Simulation summary

Formula  Space group  System  Functional  Volume [Å³ per atom]  experiment
alpha-calcium fluoride  -  at 2 GPa  DFT (r2SCAN)  13  CaF2 (Fm-3m) at ambient pressure: volume 13.59 Å³/atom (diffraction)
MgZnO2  R-3m  -0.8% uniaxial strain along [1-100]  DFT (LDA)  9  -
gold (Au)  -  at 8 GPa  PBE+D3  16  Au (Fm-3m) at ambient pressure: volume 16.88 Å³/atom (293 K, diffraction)
wurtzite cadmium sulphide  -  at 4.5 GPa  PET-OMAD-S (machine-learned potential)  23  CdS (P63mc) at ambient pressure: volume 25.12 Å³/atom (diffraction)
titanium monophosphide (TiP)  P6₃/mmc  -  DFT (PBEsol)  15  -
hexagonal rhenium diboride  -  -  PET-OMAD-S (machine-learned potential)  9  volume 9.08 Å³/atom (diffraction)
rock-salt cesium hydride  Fm3̄m  -  PET-OMAD-S (machine-learned potential)  31  volume 32.40 Å³/atom (diffraction)
SrMg2N2  P-3m1  +0.8% uniaxial strain along [11-20]  PET-MAD-S 1.6 (machine-learned potential)  14  -
LaCu2  P6/mmm  +1.6% uniaxial strain along [0001]  DFT (PBE)  21  unstrained LaCu2 (P6/mmm): volume 20.81 Å³/atom (diffraction)
tantalum metal (Ta)  Im3̄m  -  DFT (PBE)  18  volume 18.06 Å³/atom (diffraction)
zinc-blende boron nitride  -  at 4 GPa  GFN1-xTB (tight binding)  6  BN (F-43m) at ambient pressure: volume 5.91 Å³/atom (diffraction)
niobium metal (Nb)  -  at 6 GPa  DFT (PBEsol)  17  Nb (Im-3m) at ambient pressure: volume 18.56 Å³/atom (diffraction)
TiHf₃C₄  Pm3̄m  -  PET-OMAD-S (machine-learned potential)  12  -
D022 niobium trialuminide  I4/mmm  -  DFT (PBE)  16  -
α-titanium  P6₃/mmc  -  DFT (PBEsol)  17  volume 17.66 Å³/atom (diffraction)
MgCu2-type Zn₂Zr  -  -  DFT (r2SCAN)  16  volume 16.86 Å³/atom (diffraction)